Computed values

Q: What does BLYP give for Mn15Si26 (I-42d)?
A: The magnetization M is 0.02 Bohr magnetons per atom.

Task: estimate the OFR2 result for monoclinic dicopper tin trisulfide (Cu<sub>2</sub>SnS<sub>3</sub>) (Cc).
Answer: ΔH<sub>f</sub> -0.37 eV/atom
As measured, it has a formation enthalpy of -263.8 kJ/mol (powder, measured enthalpy of 2CuS + SnS reaction).

Task: estimate the revPBE+D3 result for cubic potassium iodide (KI) (Fm-3m).
Answer: TO phonon frequency at Γ 105 cm-1
Experimentally, it has a zone-centre TO phonon of 101 cm⁻¹ (rock-salt, single crystal, from assignment of second-order Raman spectra).

Task: estimate the r²SCANh result for antifluorite sodium selenide (r2SCAN+rVV10 optimized structure).
Answer: calculated lowest direct bandgap 3.22 eV

Task: estimate the RPBE result for B20 cobalt monosilicide (P2<sub>1</sub>3).
Answer: ΔH<sub>f</sub> -0.55 eV/atom
Experimentally, it has a formation enthalpy of -24 kcal/mol, or -0.52 eV/atom (FeSi type).

Task: estimate the BLYP result for hexagonal Ce<sub>3</sub>Al (P6<sub>3</sub>/mmc).
Answer: spin magnetic moment of Ce 0.73 μ_B

Task: estimate the r²SCAN result for hexagonal V<sub>2</sub>GeC (P6<sub>3</sub>/mmc).
Answer: energy required to separate the solid into free neutral atoms 5.75 eV/atom

Q: What does HSE06 give for spinel FeCr2S4 (Fd-3m)?
A: The a-axis lattice constant is 10.043 Å.
Experiment gives it a = 9.981 Å (daubreelite, powder).